Calculated properties

Compound & Symmetry & System & Functional & Remark & Result & lab value \\
\hline
Na3ClF2 & P-3m1 & - & r2SCAN+rVV10 & doubtful & harmonic mean of the directional hole effective masses 1.148 m₀ & - \\
15R-ZnS & R3m & +2.4% uniaxial strain along [11-20] & PBEsol & without LO-TO splitting & top zone-centre optical mode 335 1/cm & unstrained ZnS (F-43m): highest zone-centre phonon = 276.9 cm⁻¹ (inelastic neutron scattering at room temperature) \\
MoW3O12 & Pm & -0.8% biaxial strain in the (001) plane & HSE06 & without LO-TO splitting & top zone-centre optical mode 1089 1/cm & - \\
SnGe2Si5 & Pmm2 & -2.4% biaxial strain in the (100) plane & r²SCAN & - & mean atomic volume 21.6 Å^3/atom & - \\
Sn2GeSi & R3m & +1.5% biaxial strain in the (0001) plane & LDA & - & energy difference ΔE with respect to the unstrained lattice 4.905 meV atom⁻¹; mean in-plane stress σ∥ (positive = tensile) 1.874 GPa & - \\
Ca4Si2Se7S & Pm & +1.6% biaxial strain in the (100) plane & PBEsol & without LO-TO splitting & top zone-centre optical mode 468 1/cm & - \\
SrH2CdO2Cl2 & P3m1 & - & PBEsol & - & effective mass of electrons 0.42 m₀ & - \\
W3MoS2Se6 & P3m1 & +1.5% biaxial strain in the (0001) plane & optPBE-vdW & - & mean atomic volume 21.5 Å^3/atom & - \\
CaRhAlSi2 & I-4m2 & - & PBEsol & - & calculated band gap Eg 0.00 eV & - \\
rhombohedral GeTe & - & - & optPBE-vdW & - & mean atomic volume 29.2 Å^3/atom & GeTe (Fm-3m): volume = 26.81 Å³/atom (diffraction) \\
Ti5Ru3 & P4/mmm & - & MACE-MPA-0 (machine-learned potential) & - & lowest optical-branch frequency at the BZ center (negative for an imaginary mode) 75.91 1/cm & - \\
Ba2GeI6 & R-3m & - & HSE06+D3(BJ) & - & calculated band gap Eg 2.10 eV & - \\
Sr3VO4 & P2/c & - & PBEsol+U & - & magnetic moment per atom 0.00 μB per atom & - \\
NiCuAl & Cmcm & -1.2% biaxial strain in the (010) plane & r²SCAN & - & lowest optical-branch frequency at the BZ center (negative for an imaginary mode) 85.11 1/cm & - \\
Sc3Zn2Ga & P-3m1 & +0.8% biaxial strain in the (0001) plane & r²SCAN & without LO-TO splitting & top zone-centre optical mode 237 1/cm & - \\
Ga3AlP4 & Pmm2 & - & mBEEF & doubtful: it includes the strain energy of another functional's geometry & ΔHf -0.55 eV atom⁻¹ & - \\